First-principles data

At the PBEsol+SOC level, MnFe<sub>2</sub>Al<sub>3</sub> [P4/mmm, no. 123] shows an average DOS within approximately ±0.4 eV of the Fermi level of 0.988 states/eV per atom, a max. atomic spin moment m<sub>s</sub> of 2.121 μB and a maximum absolute site-resolved orbital moment m<sub>orb</sub> of 0.043 μB. At the PBEsol level, CuInTe2 [R3m] (remark: without LO-TO splitting) shows a highest optical phonon frequency at Γ of 188 cm⁻¹. According to r²SCAN, Sb<sub>3</sub>Se<sub>2</sub> [R-3m, no. 166] has an average DOS within approximately ±0.2 eV of the Fermi level of 0.589 states/eV per atom. According to TASK, Mg<sub>2</sub>Cd<sub>2</sub>Se<sub>2</sub>TeS [P1, no. 1] has a calculated band gap of 3.18 eV. According to PBEsol+D3(BJ), CuGe<sub>2</sub>As<sub>3</sub> [Imm2, no. 44] has an average DOS within approximately ±0.2 eV of the Fermi level of 0.119 states/eV per atom. At the MS2 level, YPt<sub>2</sub>Zn [P4/mmm, no. 123] shows a volume per atom of 17.1 Å^3/atom. At the HSE06 level, La<sub>2</sub>LiZnSi<sub>2</sub> [P-6m2, no. 187] shows a calculated band gap of 0.00 eV. At the LDA level, Sc<sub>3</sub>SnO [Pm-3m, no. 221] shows a volume per atom of 16.5 Å^3/atom. At the mBEEF level, CrCoNi<sub>3</sub> [Cm, no. 8] (remark: doubtful: it includes the strain energy of another functional's geometry) shows a heat of formation of 0.09 eV atom⁻¹. At the HISS level, δ-Al<sub>3</sub>Ni<sub>2</sub> [P-3m1, no. 164] shows a volume per atom of 13.3 Å^3/atom. At the AM05 level, Cu<sub>2</sub>ZnI<sub>4</sub> [P-42m, no. 111] shows a K<sub>0</sub> of 23 GPa. At the HISS level, BaAuZn<sub>2</sub> [R3m, no. 160] shows a calculated band gap of 0.00 eV. According to PBEsol, CoMn [Pm-3m, no. 221] has an average DOS within approximately ±0.4 eV of the Fermi level of 0.884 states/eV per atom, a spin polarization near E<sub>F</sub> of 73.72 %, a highest zone-center phonon frequency of the computed cell of 320.4 cm⁻¹ and a max. atomic spin moment m<sub>s</sub> of 2.712 μB. At the HSE06 level, V<sub>2</sub>Pt<sub>3</sub>Zn [P4/mmm, no. 123] (uniaxial ε_[001] = +1.5%, ε<sub>⊥</sub> = 0) shows an average DOS within approximately ±0.2 eV of the Fermi level of 0.400 states/eV per atom, an E<sub>strain</sub> of 3.542 meV per atom and a uniaxial stress σ (positive in tension) of 5.036 GPa. At the r²SCAN level, Li<sub>2</sub>TlAsI<sub>6</sub> [R-3, no. 148] (-1% uniaxial deformation along [0001]) shows a frequency of the lowest Γ-point optical mode (negative values denote imaginary frequencies) of 31.39 cm⁻¹, a relative permittivity ε<sub>r</sub> (electronic contribution, averaged over directions) of 5.333 and a long-wavelength refractive index n<sub>∞</sub> averaged over polarisation directions of 2.309. According to HSE06, TaIrRhZn [I-4m2] (+1.5% uniaxial strain along [001]) has a calculated band gap of 0.00 eV. According to PET-MAD-S 1.6+D3(BJ) (machine-learned potential), ordered In<sub>0.5</sub>Al<sub>0.5</sub>Cl<sub>3</sub> [C2, no. 5] has a shear modulus (VRH average) of 11.79 GPa, an aggregate Young's modulus Y (VRH) of 29.63 GPa and a Poisson's ratio (Voigt–Reuss–Hill average) of 0.257. At the PBEsol level, RbLiCdO<sub>2</sub> [P3m1, no. 156] shows a harmonic mean of the directional hole effective masses of 0.929 m_e, a shear modulus (VRH average) of 30.24 GPa, an aggregate Young's modulus Y (VRH) of 78.02 GPa, a C11 of 92.80 GPa and a C12 of 36.96 GPa. At the r²SCAN level, HfRh<sub>4</sub>Zn<sub>2</sub>Ga [P4/mmm, no. 123] shows a calculated band gap of 0.00 eV. At the PET-OMAD-S (machine-learned potential) level, Mg<sub>6</sub>Ga<sub>3</sub>Si<sub>2</sub>Ge [C2, no. 5] ((001) biaxial strain, ε = -1.6%) shows an E<sub>strain</sub> of 3.821 meV per atom and an average of the two in-plane principal stresses (tension taken as positive) of -2.053 GPa. At the HSE06 level, Rb<sub>2</sub>TaSBr<sub>5</sub> [I4mm, no. 107] (in the Cs<sub>2</sub>TaSBr<sub>5</sub> lattice) shows a calculated smallest direct gap of 2.897 eV. Measurements on Li2O (Fm-3m) find a volume of 8.26 Å³/atom (diffraction). At the optB88-vdW level, α-lithia shows a volume per atom of 8.2 Å^3/atom. At the PET-OMat-S (machine-learned potential) level, CaZnGa<sub>3</sub> [I-4m2, no. 119] shows a volume per atom of 20.0 Å^3/atom. According to r2SCAN+rVV10, MoN2F4 [P-1] has a volume per atom of 15.7 Å^3/atom.